First-principles data

Within PET-OMat-S (machine-learned potential), GaP is found to have a volume of 20.9 Å³/atom. When GaP (F-43m) is measured, the volume is 20.24 Å³/atom (diffraction).
fluorite-type SrF2 (at 12 GPa) was studied in DFT-PBEsol, where its volume equals 14.1 Å³/atom. Experimentally, SrF2 (Fm-3m) at ambient pressure has a volume of 15.54 Å³/atom (diffraction).